Experiment gives In2O3 (Ia-3) a formation enthalpy of -221.3 kcal/mol (298 K). GGA-PBE predicts that bixbyite indium sesquioxide has an E_form of -1.57 eV per atom.
GGA-PBEsol gives Ba2ZrTiO6 [Fm-3m] (-2.4% uniaxial strain along [001]) an E(ε) − E(0) of 7.328 meV per atom and a uniaxial normal stress (compression negative) of -7.340 GPa.
PBE0@PBE gives a sheet of gallium monosulfide an E_vac − E_VBM of 7.13 eV.
GGA-PBEsol predicts that FeCo6 [R-3m] (ε_biax = +1.5% in the (0001) plane) has a mean atomic volume of 10.7 Å³ per atom.
GGA-PBEsol gives a sheet of PbFI (-0.75% biaxial strain in its plane) an EA of 4.18 eV.
Experimentally, unstrained Ga0.25Al0.75As (alloy, F-43m) has a band gap of 2.0 eV (300 K, indirect, Schottky barrier photoresponse). LDA gives ordered Ga0.25Al0.75As [Amm2] (uniaxially strained by +1.5% along [100]) a calculated VBM–CBM gap of 0.86 eV.
r²SCAN gives B2 RuZr [Pm-3m] a density of states N(E) averaged over approximately E_F ± 0.2 eV of 0.253 states/eV per atom and a mean Fermi speed of 6.777 10⁵ m/s.
Experiment gives Sb2SeTe2 (R-3m) a bulk modulus of 44 GPa (powder, high-pressure X-ray diffraction). LDA predicts that Sb2SeTe2 [R3m] has an incompressibility of 47 GPa.
GFN1-xTB (tight binding) gives ordered AlP0.5As0.5 [P3m1] a mean atomic volume of 21.4 Å³ per atom.
GGA-PBEsol predicts that Ga2Al2AsSb3 [R3m] (-1.5% biaxial (0001) strain at constant perpendicular cell length) has an E(ε) − E(0) of 5.597 meV per atom and a mean in-plane stress (negative in compression) of -2.166 GPa.
GGA-PBE gives auric selenide [Fdd2] (remark: without LO-TO splitting) a highest optical phonon frequency at Γ of 220 cm⁻¹.
PET-OMAD-S (machine-learned potential) predicts that MoSiAs [P4/nmm] (remark: without LO-TO splitting) has a highest optical phonon frequency at Γ of 445 cm⁻¹.